Calculated properties

Q: What does PET-OMat-S (machine-learned potential) give for ordered In0.2Al0.8P0.6As0.4 in R3m, no. 160?
A: The lowest zone-centre optic mode frequency (negative when imaginary) is 47.56 cm^-1.

Q: What does HSEsol give for a (0001)-oriented α-quartz germanium(IV) oxide surface in P3_121, no. 152 (9.6 Å thick layer)?
A: The electron affinity χ is 4.58 eV.

Task: estimate the DFT (PBEsol) result for the niobium vanadium oxide NbVO4 in I4_1md, no. 109.
Answer: speed of sound (shear waves, polycrystal) 4.415 km/s and Debye temperature from elastic constants 665.2 K

Q: What does HSE06@PBE give for a (110)-oriented ordered Mg0.5Cd0.5Te surface in I-42d, no. 122 (6.9 Å thick layer)?
A: The E_vac − E_VBM is 5.92 eV.

Q: What does r2SCAN meta-GGA give for C substituting for N (site 3 of 3) in gallium aluminum nitride Ga5AlN6 in P31m, no. 157 (16.7% C substitution)?
A: The lattice parameter a is 5.522 Å, the cell length c is 5.228 Å, the avg. dopant–NN distance (4 neighbors) is 1.964 Å and the relative variation of the volume per atom is 2.216 %.

Q: What does DFT (PBEsol) give for ordered In0.5Ga0.25Al0.25P0.75Sb0.25 in Pmm2, no. 25?
A: The volume per atom is 24.7 Å³/atom.

Q: What does revPBE give for Ga substituting for Si (site 5 of 5) in ordered Ge0.375Si0.625 in Pm, no. 6 (1 in every 20 substituted)?
A: The calculated largest E_g near the Fermi energy is 0.310 eV and the calculated E_gap (HOMO-LUMO) is 0.000 eV.

Q: What does rSCAN give for potassium aluminium tetrafluoride in P4/mbm, no. 127 (remark: doubtful: it includes the strain energy of another functional's geometry)?
A: The heat of formation is -3.64 eV per atom.

Task: estimate the PET-OMat-S (machine-learned potential) result for the (100) surface of gallium aluminum arsenide Ga2AlAs3 in Imm2, no. 44 (6.0 Å thick layer).
Answer: γ_surf 0.64 J/m²

Q: What does rev-vdW-DF2 give for the (10-10) surface of AuZn intermetallic in P6_3/mmc, no. 194 (13.6 Å thick layer) (remark: doubtful: it includes the strain energy of another functional's geometry)?
A: The γ_surf is 0.88 J/m².

Q: What does DFT (PBEsol) give for Zn substituting for Ni in cobalt nickel silicide CoNi3Si8 in Pm-3m, no. 221 (1 in every 6 substituted)?
A: The electronic density of states near the Fermi level (within about 0.4 eV) is 0.278 states/eV per atom.

Task: estimate the DFT-LDA result for a freestanding sheet of skippenite (Bi2Se2Te) (2 ML).
Answer: electron affinity χ 5.06 eV

Q: What does r2SCAN meta-GGA give for the zinc aluminum indium selenide ZnAlInSe4 in I-4, no. 82?
A: The bulk modulus B is 40 GPa.

Task: estimate the HSE03 result for a (11-20)-oriented ordered MgCl1.5Br0.5 surface in P-6m2, no. 187 (8.6 Å thick layer).
Answer: electron affinity χ 3.23 eV

Task: estimate the DFT (PBE) result for the (0001) surface of quartz (silicon(IV) oxide) in P3_121, no. 152 (7.3 Å thick layer) (remark: doubtful: it includes the strain energy of another functional's geometry).
Answer: γ_surf 2.23 J/m²
When SiO2 (quartz, P3121) is measured, the mean surface energy is 0.78 J/m² (powder).

Q: What does SCAN give for a freestanding sheet of antimony(III) bromide in C2/m, no. 12 (2 ML)?
A: The calculated band gap is 2.57 eV.

Q: What does DFT (PBEsol) give for a (110)-oriented HfN2OTi2 surface in I4mm, no. 107 (8.7 Å thick layer)?
A: The mean nearest-neighbour (NN) spacing is 2.086 Å, the separation of the film's two opposite outermost atomic planes is 6.746 Å and the minimum distance between any two atoms is 2.027 Å.

Task: estimate the PET-OMat-S (machine-learned potential) result for the (10-10) surface of Ag3In intermetallic in P-3m1, no. 164 (5.2 Å thick layer).
Answer: γ_surf 0.47 J/m²

Q: What does DFT (PBE) give for the (100) surface of AuAl intermetallic in P2_1/m, no. 11 (19.1 Å thick layer)?
A: The electronic density of states near the Fermi level (within about 0.2 eV) is 0.273 states/eV per atom.

Q: What does vdW-DF-C09 give for the (100) surface of Ti2Cu intermetallic in I4/mmm, no. 139 (5.8 Å thick layer)?
A: The electronic density of states near the Fermi level (within about 0.2 eV) is 1.380 states/eV per atom.

Task: estimate the WC result for Sb substituting for Se (3-fold site) in a sheet of Bi2Se3 (4.76% Sb) (remark: doubtful).
Answer: net μ_spin per cell 0.003 μ_B and largest atomic spin magnetic moment 0.001 μ_B

Task: estimate the WC result for a neutral O interstitial in Sn2GeSeTe2 in P3m1 (24-atom cell, from the pure elements) (remark: doubtful: it includes the strain energy of another functional's geometry).
Answer: E_f -0.86 eV

Q: What does PET-OMat-S (machine-learned potential) give for NbMn in R-3m?
A: The volume per atom is 15.0 Å³/atom.

Q: What does HSE06@PBE give for a (100)-oriented silver orthothiophosphate surface in Pmn2_1, no. 31 (3.8 Å thick layer)?
A: The calculated smallest direct gap is 3.094 eV.
As measured, bulk Ag3PS4 (Pmn21) has an optical gap of 2.43 eV (at room temperature, by diffuse reflectance).

Task: estimate the DFT (PBEsol) result for Sc2ZnO4 in Fd-3m.
Answer: heat of formation -3.00 eV per atom

Task: estimate the DFT (PBEsol) result for NiFe intermetallic in P-6m2, no. 187.
Answer: magnetic moment 1.52 μB/atom
In the lab, Fe0.5Ni0.5 (alloy, Fm-3m) shows a saturation moment per atom of 1.56 μB (single crystal, 300 K, disordered, volume magnetization).

Q: What does DFT (PBEsol) give for a neutral vacancy on the P sublattice in Cl9Cs3P2 in P-3m1, no. 164 (28-atom simulation cell)?
A: The largest atomic spin magnetic moment is 0.230 μ_B.

Q: What does DFT (PBE) give for the (10-10) surface of Ir3CuCo2Al6 intermetallic in P-3m1, no. 164 (7.3 Å thick layer)?
A: The vacuum work function is 4.58 eV.

Q: What does r2SCAN meta-GGA give for a (001)-oriented FeB-type titanium monosilicide surface in Pnma, no. 62 (7.4 Å thick layer)?
A: The vacuum work function is 4.11 eV.

Task: estimate the HSE06@PBE result for a (110)-oriented zinc blende ZnS surface in F-43m, no. 216 (7.6 Å thick layer).
Answer: calculated smallest direct gap 3.630 eV
In experiments on ZnS (sphalerite, F-43m), the band gap is 3.8 eV (p-type).

Task: estimate the HSE06 hybrid DFT result for the (110) surface of tetragonal LaVO4 in I41/amd (7.9 Å film).
Answer: calculated band gap 4.42 eV
In experiments on bulk LaVO4 (monoclinic monazite, P21/c), the band gap is 3.5 eV (powder).

Q: What does DFT (PBEsol) give for a (0001)-oriented hcp nickel surface (10.2 Å thick layer)?
A: The electronic density of states near the Fermi level (within about 0.2 eV) is 2.055 states/eV per atom, the DOS spin polarization near E_F is -83.06 % and the largest atomic spin magnetic moment is 0.701 μ_B.